PBEsol run on normal spinel Al2MgO4 finished: lattice parameter along the a axis = 8.109 Å; vs experiment: a = 8.08 Å (fcc, 298 K)
PBEsol run on PtGd [#62] finished: lattice parameter along the a axis = 7.012 Å, lattice constant b = 4.492 Å, c = 5.549 Å; vs experiment: a = 7.164, b = 4.458, c = 5.574 Å (diffraction, on the paper's own axes)
HSEsol run on delafossite PdCoO2 finished: lattice parameter along the a axis = 2.798 Å, c = 17.470 Å; vs experiment: a = 2.83, c = 17.73 Å (3R delafossite, 300 K)
LDA run on RbSc(SeO3)2 [P63mc] finished: lattice parameter along the a axis = 5.568 Å, c = 11.403 Å; vs experiment: a = 5.593, c = 12.233 Å (298 K, diffraction)
PBEsol run on tetragonal Mo5Si3 finished: lattice parameter along the a axis = 9.603 Å, c = 4.872 Å; vs experiment: a = 9.62, c = 4.9 Å (W5Si3 type)
r2SCAN run on SnAg8Se6 [#31] (remark: it relaxed far from the starting structure) finished: lattice parameter along the a axis = 8.061 Å, lattice constant b = 7.837 Å, c = 11.009 Å; vs experiment: a = 7.917, b = 7.822, c = 11.045 Å (on the paper's own axes)
HSE06 run on Bi4GeTe7 [#164] finished: lattice parameter along the a axis = 4.356 Å, c = 25.334 Å; vs experiment: a = 4.352, c = 23.925 Å (hexagonal)
PBE0 run on Mn2BaAs2 [#139] finished: lattice parameter along the a axis = 4.221 Å, c = 13.557 Å; vs experiment: a = 4.169, c = 13.473 Å (tetragonal ThCr2Si2-type, single crystal, 293 K, single-crystal x-ray diffraction)
r²SCAN0 run on K2CuNbS4 [Fddd] finished: lattice parameter along the a axis = 5.564 Å, lattice constant b = 13.201 Å, c = 23.149 Å; vs experiment: a = 5.585, b = 13.132, c = 23.126 Å (diffraction, on the paper's own axes)
r²SCAN0 run on demicheleite-(Br) (BiSBr) finished: lattice parameter along the a axis = 8.320 Å, lattice constant b = 4.065 Å, c = 10.154 Å; vs experiment: a = 8.02, b = 4.01, c = 9.7 Å (diffraction, on the paper's own axes)
r²SCAN+D3 run on YbCd6 [I23] finished: lattice parameter along the a axis = 15.462 Å; vs experiment: a = 15.638 Å (diffraction)
r2SCAN run on ZrCl4 [#13] finished: lattice parameter along the a axis = 6.501 Å, lattice constant b = 7.579 Å, c = 6.292 Å, lattice parameter β = 108.30 degrees; vs experiment: a = 6.361, b = 7.407, c = 6.256 Å (X-ray diffraction, on the paper's own axes)
AM05 run on alpha-CdSO4 [#31] finished: lattice parameter along the a axis = 6.488 Å, lattice constant b = 4.816 Å, c = 4.842 Å; vs experiment: a = 6.558, b = 4.698, c = 4.719 Å (diffraction, on the paper's own axes)
r2SCAN run on InYBa2Se5 [#36] finished: lattice parameter along the a axis = 4.295 Å, lattice constant b = 19.052 Å, c = 13.468 Å; vs experiment: a = 4.252, b = 18.74, c = 13.271 Å (153 K, diffraction, on the paper's own axes)
HSEsol run on Ti5Ge3 [P63/mcm] finished: lattice parameter along the a axis = 7.458 Å, c = 5.129 Å; vs experiment: a = 7.552, c = 5.234 Å (Mn5Si3 type (D8_8), X-ray diffraction)
RPBE run on cubic Hf3N4 [#220] finished: lattice parameter along the a axis = 6.788 Å; vs experiment: a = 6.701 Å (powder X-ray diffraction)